Computed values

compound	symmetry	case	theory	calculated lowest direct bandgap [eV]	lab value
KHSe$_3$	P$\bar{1}$	(100) face, 18.9-Å-thick slab	HISS	2.249	-
ordered Ba$_{0.5}$Sr$_{0.5}$Te	R3m	(11$\bar{2}$0) face, 7.0-Å-thick slab	TM	1.710	-
magnesium tetraboride	Pnma	(001) face, 7.4-Å-thick slab	HSE12s	1.035	-
CsCaInBr6	P312	-	HSE06	4.116	-
InGaSTe	R3m	-	TM	0.830	-
KBr3	P-1	(010) surface, 12.3 Å film	HSE06	1.829	-
lutetium oxyselenide	P6$_3$/mmc	-	HSE06	2.950	-
Ba$_2$PN$_3$	Cmcm	(110) face, 16.4-Å-thick slab	HSE06	1.606	-
Ge2Sb2SeTe4	Cm	(010) surface, 11.8 Å film	rMS-RPBEl	0.833	Ge2Sb2SeTe4 (alloy, R-3m): band gap = 0.59 eV (film, FTIR reflectance and ellipsometry)
PbSnSSe	Pm	sheet, 1 layer	LDA	1.101	-
Rb$_2$AsOF$_5$	I4mm	-	HSE06	5.576	-
Hf$_2$ZrS$_4$Te$_2$	C2/m	free-standing 2D crystal, number of layers: 2	HSE12s+SOC	0.665	-